{"formula": "RuPdAl2", "sg": "Fm-3m, #225", "xc": "GGA-PBEsol", "volume [Å^3/atom]": 13.4}
{"formula": "CuHg2InTe4", "sg": "I-42m", "xc": "PET-OMAD-S (machine-learned potential)", "volume [Å^3/atom]": 32.1}
{"formula": "ZrCuGa5", "sg": "P4/mmm, #123", "xc": "DFT-LDA", "volume [Å^3/atom]": 16.0}
{"formula": "ordered AlSe0.5S0.5", "sg": "P3m1, #156", "xc": "DFT-LDA", "volume [Å^3/atom]": 22.3}
{"formula": "SrNiF6", "sg": "R-3m", "xc": "PET-MAD-S 1.6 (machine-learned potential)", "volume [Å^3/atom]": 12.1, "experiment": "volume = 12.02 Å³/atom (diffraction)"}
{"formula": "GeBi2Te4", "sg": "R-3m", "case": "-1.5% uniaxial strain along [0001]", "xc": "GFN1-xTB (tight binding)", "volume [Å^3/atom]": 28.1, "experiment": "unstrained GeBi2Te4 (R-3m): volume = 29.61 Å³/atom (diffraction)"}
{"formula": "BiAlSb2S6", "sg": "R3m, #160", "xc": "SevenNet-l3i5+D3(BJ) (machine-learned potential)", "volume [Å^3/atom]": 22.1}
{"formula": "MnNi5", "sg": "P-6m2, #187", "xc": "DFT-LDA", "volume [Å^3/atom]": 10.0}
{"formula": "CuAl", "sg": "Pm-3m, #221", "xc": "DFT-LDA", "volume [Å^3/atom]": 12.6, "experiment": "CuAl (C2/m): volume = 14.03 Å³/atom (diffraction)"}
{"formula": "Ba2IrCu", "sg": "Amm2", "xc": "GGA-PBEsol", "volume [Å^3/atom]": 28.2}
{"formula": "BaAgCuSi", "sg": "R3m, #160", "xc": "r²SCAN", "volume [Å^3/atom]": 23.2}
{"formula": "SrSn2Te3", "sg": "P-3m1, #164", "xc": "HSE", "volume [Å^3/atom]": 34.2}
{"formula": "HgPb2I2Cl2", "sg": "Cm", "xc": "r²SCAN", "volume [Å^3/atom]": 39.5}
{"formula": "SrCaHg4", "sg": "Cm", "xc": "r²SCAN", "volume [Å^3/atom]": 26.9}
{"formula": "SrSc2O4", "sg": "Pnma", "xc": "GGA-PBEsol", "volume [Å^3/atom]": 12.2}
{"formula": "LuInF4", "sg": "C2/c, #15", "xc": "r2SCAN+SOC", "volume [Å^3/atom]": 17.7}
{"formula": "Mg5TeSe4", "sg": "Immm", "xc": "r²SCAN", "volume [Å^3/atom]": 21.7}
{"formula": "LiScAlBiO6", "sg": "R3, #146", "xc": "r2SCAN+D3(BJ)", "volume [Å^3/atom]": 10.8}
{"formula": "Au3Ag2", "sg": "C2/m, #12", "case": "external pressure of 8 GPa", "xc": "GGA-PBEsol", "volume [Å^3/atom]": 16.1}
{"formula": "Pb5HgSe6", "sg": "C2/m, #12", "xc": "r²SCAN", "volume [Å^3/atom]": 28.5}
{"formula": "Mg2GaAsN4", "sg": "Pmn21, #31", "xc": "GGA-PBEsol", "volume [Å^3/atom]": 11.8}
{"formula": "BaLaAu2Sn2", "sg": "C2/m, #12", "xc": "WC", "volume [Å^3/atom]": 27.7}
{"formula": "Ca3Se2Te", "sg": "P-3m1, #164", "case": "external pressure of 2 GPa", "xc": "r²SCAN", "volume [Å^3/atom]": 27.2}
{"formula": "Sr2Au2Sn", "sg": "C2/m, #12", "xc": "SevenNet-l3i5 (machine-learned potential)", "volume [Å^3/atom]": 28.5}
{"formula": "ZrHf2O6", "sg": "Cm, #8", "xc": "OFR2", "volume [Å^3/atom]": 12.8}
{"formula": "Ti5VC3", "sg": "P31m, #157", "xc": "GGA-PBEsol", "volume [Å^3/atom]": 12.4}
{"formula": "Ta2V3Ni", "sg": "R-3m, #166", "xc": "PET-OMat-S (machine-learned potential)", "volume [Å^3/atom]": 14.6}
{"formula": "KLi2Sb", "sg": "R3m", "xc": "BLYP", "volume [Å^3/atom]": 32.1}
{"formula": "B5P3AsSb", "sg": "R3m", "xc": "GGA-PBEsol", "volume [Å^3/atom]": 13.1}
{"formula": "ordered In0.75Ga0.25P0.75As0.25", "sg": "Pm, #6", "case": "external pressure of 4 GPa", "xc": "rMS-RPBEl", "volume [Å^3/atom]": 24.1}
{"formula": "YAuSn", "sg": "P63mc, #186", "xc": "r²SCAN", "volume [Å^3/atom]": 23.5, "experiment": "volume = 22.87 Å³/atom (diffraction)"}
{"formula": "V2MoO8", "sg": "Cmm2", "case": "+1% uniaxial strain along [100]", "xc": "r²SCAN", "volume [Å^3/atom]": 13.1, "experiment": "unstrained V2MoO8 (Cmm2): volume = 13.18 Å³/atom (diffraction)"}